* Co$_2$Mn$_2$N in P4/mmm, +1% equibiaxial strain in (110): PET-OMat-S (machine-learned potential) volume 10.8 Å³ per atom
* 1T-hafnium ditelluride: rev-vdW-DF2 volume 29.9 Å³ per atom
* Ag$_2$Cu$_3$PdSn$_2$ in Pm: PET-OMat-S (machine-learned potential) volume 16.5 Å³ per atom
* 2H-CuAlO2 in P63/mmc: PW91 volume 10.3 Å³ per atom [experiment: volume = 9.99 Å³/atom (diffraction)]
* 4H-germanium, at p = 1.5 GPa: SevenNet-0 (machine-learned potential) volume 23.1 Å³ per atom [experiment: Ge (Fd-3m) at ambient pressure: volume = 22.64 Å³/atom (298 K, diffraction)]
* Ge$_3$Si$_{12}$Sn in R3m: DFT-PBEsol volume 21.3 Å³ per atom
* α-manganese(III) oxide in Ia$\bar{3}$: MACE-MPA-0 (machine-learned potential) volume 11.2 Å³ per atom [experiment: volume = 10.43 Å³/atom (diffraction)]
* GeO$_4$Ti in Cmmm: DFT-PBE volume 10.3 Å³ per atom